{"compound": "orthorhombic InSc2N3", "space_group": "Immm, no. 71", "method": "SevenNet-0 (machine-learned potential)", "volume per atom [Å³ per atom]": 12.0}
{"compound": "alpha-cristobalite-like CO2", "space_group": "P41212", "system": "(001) surface, 7.1 Å film", "method": "DFT-HSE06", "calculated band gap [eV]": 7.56}
{"compound": "alpha-silicon nitride", "space_group": "P31c, no. 159", "system": "O incorporated on the N sublattice (O_{N}) (site 4 of 4), substitution level 1/16", "method": "DFT-PBEsol", "lattice parameter along the a axis [Å]": 7.801, "lattice parameter c [Å]": 5.636, "average bond length at the dopant site (3 nearest neighbors) [Å]": 1.803, "ΔV_atom/V_atom [%]": 0.691}
{"compound": "trigonal SnTi2HfO8", "space_group": "P3m1, no. 156", "method": "DFT-r2SCAN", "remark": "doubtful", "electron effective mass [m_e]": 4.83}
{"compound": "bct tin", "space_group": "I4/mmm, no. 139", "system": "(100) face, 7.9 Å thick film", "method": "DFT-PBEsol", "WF [eV]": 4.30, "lab value": "Sn (I41/amd): work function = 4.4 eV ((100) face)"}
{"compound": "ScAlO3", "space_group": "R3c", "system": "neutral Sc vacancy, 40-atom cell", "method": "DFT-PBEsol", "mean radial displacement of the defect's first coordination shell (positive outward) [Å]": 0.179, "maximum host-atom displacement [Å]": 0.211}
{"compound": "orthorhombic Ni3Cs2Se4", "space_group": "Fmmm, no. 69", "system": "(110) face, 5.4 Å thick film", "method": "DFT-PBE", "electron affinity (EA) [eV]": 2.87}
{"compound": "SnSi3Ge4", "space_group": "P-43m", "system": "neutral Sn-on-Si antisite, 32-atom cell, from the pure elements", "method": "PET-OMat-S (machine-learned potential)", "formation enthalpy [eV]": 0.09}
{"compound": "trigonal Sc3Ga5BAl3N12", "space_group": "P31m, no. 157", "method": "MACE-MPA-0 (machine-learned potential)", "transverse elastic wave velocity in the polycrystal [km/s]": 3.504, "θ_D from elastic constants [K]": 519.3}
{"compound": "LaRu2P2", "space_group": "I4/mmm", "system": "Se substituting for P, 1 in 10", "method": "DFT-r2SCAN", "ΔE_sub [eV]": 1.12}
{"compound": "triclinic Zr2TiHfO8", "space_group": "P-1, no. 2", "method": "B3LYP", "remark": "doubtful: it includes the strain energy of another functional's geometry", "mixing enthalpy with respect to P21/c HfZrO4 and P21/c TiZrO4 [meV atom⁻¹]": 8.240}
{"compound": "orthorhombic AuNa2KO2", "space_group": "Pnnm, no. 58", "method": "DFT-PBE", "lattice parameter along the a axis [Å]": 5.544, "cell length b [Å]": 10.29, "lattice parameter c [Å]": 3.973, "lab value": "a = 5.472, b = 10.256, c = 4 Å (diffraction, on the paper's own axes)"}